First-principles data

Formula, Symmetry, Case, Method, Remark, Net magnetic moment [μB per atom], experiment
orthorhombic In3Co4Ge, Pmmm, -, rVV10, -, 0.25, -
tetragonal SnMnRb2S4, I-42m, -, PBEsol+U, -, 0.00, -
Au2MnGeS4, I-4, -, HISS, -, 0.00, -
tetragonal GaCo2Sc3, P4/mmm, "-3.6% uniaxial strain along [001], other dimensions held", optB86b-vdW, -, 0.12, -
quaternary Heusler SnNiCoMn, F-43m, -0.5% biaxial strain in the (001) plane, HSE06, -, 1.51, "unstrained SnNiCoMn (F-43m): saturation moment per atom 1.2 μB (5 K, magnetisation isotherm to 50 kOe)"
cubic RuKCs2H6, Fm-3m, -, r²SCAN, -, 0.10, -
IrPtRu2Ni4Si4, I4mm, -, PBEsol+SOC, -, 0.04, -
tetragonal Pd5AgV2, I4/mmm, -, PBEsol+SOC, not the ground state, 0.43, -
tetragonal SnInMn, I4mm, -, r2SCAN+SOC, -, 1.26, -
tetragonal SnCo2Ti, I4/mmm, -, r²SCAN, -, 0.50, "SnCo2Ti (L2_1, Fm-3m): saturation moment per atom 0.482 μB"
rhombohedral Ni4CaO8, R-3m, +0.5% biaxial strain in the (0001) plane, PBEsol, -, 0.14, -
tetragonal Au5RhCr2, I4/mmm, -, r²SCAN, -, 1.04, -
tetragonal MnCu2SiSe4, I-42m, -0.8% biaxial strain in the (001) plane, r2SCAN+rVV10, -, 0.62, -
MnRuNiAl, F-43m, +2.25% uniaxial strain along [001], PBEsol, -, 0.99, -
MnV4W, F-43m, -, r²SCAN, -, 0.29, -
trigonal CuCo2Ti3, P-3m1, -, r2SCAN+rVV10, -, 0.15, -